Crystal & Symmetry & Case & Method & Remark & Result & expt. \\
\hline
InGaAl2N4 & P3m1 & SL with (m, n) = (2, 2) & PBE0@PBE & - & calculated band gap 2.78 eV & - \\
HgAlGaS4 & I-4 & SL with (m, n) = (1, 1) & DFT-PBEsol & - & electron effective mass 0.21 m_e & - \\
Ti2NbVSi3Pd & Pmm2 & SL with (m, n) = (1, 1) & rSCAN & - & density of states within about 0.4 eV of the Fermi level 0.628 states/eV per atom & - \\
C15 HfZn2 & Fd-3m & - & vdW-DF2 & - & calculated band gap 0.00 eV & band gap = 0 eV (cubic Laves, MgCu2 type, a metal, no gap) \\
NbS2 & - & sheet, two layers, turned 180°, S over Nb & DFT (LDA) & - & density of states within about 0.2 eV of the Fermi level 0.841 states/eV per atom & - \\
PdIrCo4Pt2 & P2/m & SL with (m, n) = (1, 1) & DFT-PBEsol & - & density of states within about 0.4 eV of the Fermi level 1.196 states/eV per atom; spin polarisation near the Fermi level -48.28 %; largest spin moment on one atom 1.893 μB & - \\
MgCl2 & - & 2D sheet, two monolayers in the same orientation, chlorine above magnesium & PBE+D3(BJ) & - & binding energy of the two layers 0.185 J/m² & - \\
WSSe & - & 2D sheet, two monolayers in the same orientation, selenium above sulfur & DFT (LDA) & doubtful & ionization potential 5.87 eV & - \\
CsKPtC2 & P2/m & SL with (m, n) = (1, 1) & DFT-PBEsol & - & formation energy -0.03 eV/atom & - \\
PdBrCl & Cc & SL with (m, n) = (1, 1) & rev-vdW-DF2 & - & volume 25.4 Å³/atom & - \\
Ti2TaNbMo4 & P2/m & SL with (m, n) = (1, 1) & DFT-PBE & - & density of states within about 0.4 eV of the Fermi level 1.046 states/eV per atom & - \\
GaSb-I & - & - & optB86b-vdW & doubtful & shear modulus (Hill average) 28.36 GPa; Young's modulus (Hill average) 71.11 GPa; elastic constant C11 74.76 GPa; elastic constant C12 34.84 GPa; elastic constant C44 35.88 GPa; Poisson's ratio (Hill average) 0.254 & shear modulus = 34 GPa (polycrystal, 298 K), Young's modulus = 88 GPa (zincblende, isotropic polycrystal average), C11 = 88.5 GPa (single crystal, 298 K, adiabatic), C12 = 40.33 GPa (298 K, ultrasonic wave velocities), C44 = 43.3 GPa (single crystal, 298 K, adiabatic), Poisson's ratio = 0.3 (sphalerite) \\
SnSSe & - & sheet, two layers, turned 180°, S over S & HSE03 & doubtful & ionization potential 6.20 eV & - \\
Hg2Zn2Se2TeS & P3m1 & SL with (m, n) = (2, 2) & rev-vdW-DF2 & doubtful: it includes the strain energy of another functional's geometry & formation energy -0.37 eV/atom & - \\
Nb2MoWS2Se6 & Pmm2 & SL with (m, n) = (1, 1) & DFT-r2SCAN & doubtful: it includes the strain energy of another functional's geometry & formation energy -0.89 eV/atom & - \\
GaS & - & 2D sheet, double layer, interlayer rotation 180°, S at the Ga top site & PBE+D3(BJ) & - & lattice constant a 3.605 Å; mean distance to the nearest neighbour 2.356 Å; height between the outermost atoms 12.43 Å; spacing of the two layers' centres 7.763 Å & - \\